[r2SCAN] tetragonal HfO3Sr (space group I4/mcm): depth of the hole polaron level = 1.56 eV, energy gain upon hole self-trapping = 0.49 eV
[r2SCAN] hexagonal C2CuTi3 (space group P6_3/mmc): density ρ = 5.32 g/cc, energy above the convex hull of competing phases = 94 meV atom⁻¹, atomization energy per atom = 6.19 eV/atom, density of states at the Fermi energy = 0.62 per eV per atom
[r2SCAN+rVV10] Li2HgCl4 (space group Cmmm): energy separation to the next conduction band at the CBM = 3.57 eV, minimum splitting between the top two valence bands near the VBM = 0.01 eV, lowest hole effective mass in any crystal direction = 0.79 m0, hole effective mass in the heaviest direction = 4.52 m0, abs(Ev↑ − Ev↓) = 0.00 eV, splitting between the top two valence bands at the VBM = 0.04 eV
[r2SCAN+rVV10] hexagonal CsN9Y3Zr5 (space group P6_3mc): B0 = 179 GPa
[r2SCAN] rhombohedral CoNi2 (space group R-3m), (10-17) surface plane: WF = 4.66 eV
[r2SCAN+rVV10] tetragonal Cs4Ge5Sn4 (space group I4mm): V/N = 40.0 A^3/atom
[r2SCAN] Mg6Cu16Si7-type Ge7Hf6Ni16: V/N = 13.1 A^3/atom
[r2SCAN+rVV10] orthorhombic Ac2BaGeSe2 (space group Pmma), (001) surface plane: specific surface energy = 0.41 J m-2
[r2SCAN] CoWTe4 (space group Pmn21) (remark: the magnetic order is undecided): maximum local magnetic moment = 0.71 μB, net magnetization = 0.04 T, Fermi-level spin polarization magnitude = 72 %, energy by which FM order is favored over the best competing order = 1 meV per magnetic atom
[r2SCAN] cubic CuMgRhSn (space group F-43m), (110) surface plane (remark: on (110), nearest to Rh): activation barrier Ea for dissociative adsorption of H2(g) calculated with the r2SCAN functional = 0.22 eV, ETS for H2 dissociation in r2SCAN = 0.22 eV
[r2SCAN+rVV10] trigonal CsHf3S6ScTe2 (space group P-3m1): density ρ = 4.82 g/cc, energy above the convex hull of competing phases = 1 meV atom⁻¹, atomization energy per atom = 5.44 eV/atom
[r2SCAN] trigonal Hf2Ir3Li3Si3Zr (space group P3m1): B0 = 174 GPa
[r2SCAN] triclinic Bi4O7 (space group P-1): B0 = 79 GPa; vs expt.: bulk modulus = 101 GPa (synchrotron powder XRD in a diamond anvil cell)
[the study of doping limits (r2SCAN+rVV10, against HSE06's band edges)] orthorhombic P2Sr2Zn (space group Cmc2_1): EC − EF at the n-type doping limit = 0.17 eV, E_pin(p-type) − E_VBM = -0.26 eV
[r2SCAN] monoclinic Ga4TaZr (space group C2/m): net magnetization = 0.00 μB/atom
[r2SCAN] tetragonal N2SbU2 (space group I4/mmm): maximum local magnetic moment = 1.37 μB, net magnetization = 0.37 T, Fermi-level spin polarization magnitude = 98 %, energy by which FM order is favored over the best competing order = 29 meV per magnetic atom
[r2SCAN] rhombohedral Hf4N5Sc (space group R-3m): net magnetization = 0.00 μB/atom
[r2SCAN+rVV10] monoclinic CdHgLi4S8Sn2 (space group Pm): density ρ = 3.85 g/cc, energy above the convex hull of competing phases = 0 meV atom⁻¹, atomization energy per atom = 3.44 eV/atom
[derived from the study of a defect (r2SCAN, against HSE06's band edges), and from the study of self-trapping (r2SCAN, with the carrier's self-interaction removed)] triclinic Ga2Ge2O7 (space group P-1), hydrogen interstitial (H_i): energy to replace an electron hole with H⁺ = -1.28 eV
[r2SCAN] L21 GaRu2V: signed spin polarisation of the current (majority +, minority −) = 0.00 %, smallest unscreened plasma frequency for any polarisation direction = 2.13 eV, largest principal plasma frequency = 2.13 eV, ρλ product = 46.0 10⁻¹⁶ Ω m², ρλ along the best axis = 46.0 10⁻¹⁶ Ω m², resistivity times electron mean free path along the axis where the product is largest = 46.0 10⁻¹⁶ Ω m²
[r2SCAN] monoclinic Si2W (space group C2/c), (010) surface plane: specific surface energy = 2.11 J m-2
[PBEsol] orthorhombic AgAu2Zr6 (space group Fmmm), (011) surface plane: specific surface energy = 1.84 J m-2
[r2SCAN] trigonal Al3Co2Ru (space group P-3m1): density ρ = 6.93 g/cc, energy above the convex hull of competing phases = -2 meV atom⁻¹, atomization energy per atom = 5.03 eV/atom, density of states at the Fermi energy = 0.25 per eV per atom
[r2SCAN] triclinic BC15Ga15NV48 (space group P1): V/N = 11.8 A^3/atom
[r2SCAN] hexagonal C2N2NaW3 (space group P6_3/mmc): density ρ = 12.21 g/cc, energy above the convex hull of competing phases = 19 meV atom⁻¹, atomization energy per atom = 6.59 eV/atom, density of states at the Fermi energy = 0.30 per eV per atom
[HSE06+D3] monoclinic Br3ITa (space group C2/m): computed bandgap = 1.80 eV
[r2SCAN] orthorhombic HgNi2Ti (space group Pmma), (001) surface plane, no spin: specific surface energy = 0.86 J m-2
[HSE06] Hf(CN2)2 (space group Pbcn): computed Eg^dir = 4.16 eV, computed Eg^SOC = 4.12 eV
[r2SCAN] orthorhombic As2BGa (space group Pna2_1), (210) surface plane: specific surface energy = 0.77 J m-2
[r2SCAN+rVV10] orthorhombic AsKMo2O12V2 (space group P2_12_12_1): V/N = 14.9 A^3/atom
[HSE06] orthorhombic HfN8Si5 (space group Pnma): formation enthalpy = -1.24 eV/atom
[r2SCAN] Ru5OsAl7 (space group I4mm): vF (rms) = 5.07 10⁵ m/s, a-axis plasma frequency = 6.57 eV, b-axis plasma energy ħω_p = 6.57 eV, ħω_p,c = 2.81 eV